{"formula": "MnNb₂Zr", "sg": "P4/mmm, #123", "case": "+1.5% axial strain in the [110] direction", "xc": "vdW-DF2", "computed energy band gap [eV]": 0.00}
{"formula": "Y₄BSeS₂", "sg": "P2/m, #10", "xc": "HISS", "computed energy band gap [eV]": 0.00}
{"formula": "tetragonal dimolybdenum boride", "sg": "I4/mcm, #140", "case": "(001)-plane biaxial strain: +0.5%", "xc": "DFT-PBEsol", "DOS within ~0.2 eV of EF [states/eV per atom]": 0.711, "elastic strain energy [meV atom⁻¹]": 0.958, "average in-plane stress (tensile positive) [GPa]": 2.550}
{"formula": "Mo₃S₄", "sg": "R-3, #148", "case": "-1.5% axial strain in the [1-100] direction", "measured": "unstrained Mo3S4 (R-3): volume 18.99 Å³/atom (diffraction)", "xc": "DFT-r2SCAN", "atomic volume [Å3/atom]": 19.2}
{"formula": "C₁₀H₆O₆", "sg": "C2/c, #15", "case": "at 0.5 GPa", "xc": "evGW0@r2SCAN", "computed energy band gap [eV]": 4.97}
{"formula": "Pt₂Mg₄YSr", "sg": "Amm2, #38", "case": "-2% axial strain in the [100] direction", "xc": "DFT-r2SCAN", "cell parameter a [Å]": 8.102, "b lattice parameter [Å]": 4.258, "lattice parameter c [Å]": 10.59, "crystallographic density Dx [g/cm^3]": 6.033, "average nearest-neighbour interatomic distance [Å]": 2.808, "min. Y–1NN distance [Å]": 3.051}
{"formula": "C6H18Si2Te", "sg": "C2/c", "xc": "PET-MAD-S 1.6+D3(BJ) (machine-learned potential)", "atomic volume [Å3/atom]": 10.7}
{"formula": "Au3Cu", "sg": "P21/m", "measured": "Au3Cu (phase not stated): formation enthalpy -16.1 kJ/mol, or -0.0417 eV/atom (298 K)", "xc": "PET-OMat-S (machine-learned potential)", "formation enthalpy [eV atom⁻¹]": -0.03}
{"formula": "Cu₃YP₂", "sg": "P-3m1, #164", "xc": "DFT-HSE06", "bulk modulus B [GPa]": 114}
{"formula": "magnesium hafnate (MgHfO₃)", "sg": "R-3, #148", "xc": "DFT-r2SCAN", "formation enthalpy [eV atom⁻¹]": -3.52}
{"formula": "La₂SrS₂F₄", "sg": "I4/mmm, #139", "xc": "AM05", "remark": "doubtful: it includes the strain energy of another functional's geometry", "formation enthalpy [eV atom⁻¹]": -3.32}
{"formula": "Pt₃V₂S₄Se₆", "sg": "P3m1, #156", "xc": "MS0", "largest local spin magnetic moment μ_spin [μB]": 1.540}
{"formula": "Ga₃PBi₂", "sg": "P4/mmm, #123", "xc": "DFT-PBEsol", "atomic volume [Å3/atom]": 21.8}
{"formula": "Cu₈AuPd₅", "sg": "Amm2, #38", "xc": "v2-sregTM", "DOS within ~0.4 eV of EF [states/eV per atom]": 0.416}
{"formula": "In₅CoY", "sg": "P4/mmm, #123", "case": "+0.8% axial strain in the [001] direction", "measured": "unstrained In5CoY (P4/mmm): a = 4.551, c = 7.433 Å", "xc": "DFT-r2SCAN", "cell parameter a [Å]": 4.540, "lattice parameter c [Å]": 7.514, "crystallographic density Dx [g/cm^3]": 7.741, "average nearest-neighbour interatomic distance [Å]": 2.838, "min. Y–1NN distance [Å]": 3.210, "distance from yttrium to the furthest atom in its first coordination sphere [Å]": 3.243}
{"formula": "Pd₆InTe", "sg": "P4/mmm, #123", "case": "+1% axial strain in the [110] direction", "xc": "DFT-HSE06", "computed energy band gap [eV]": 0.00}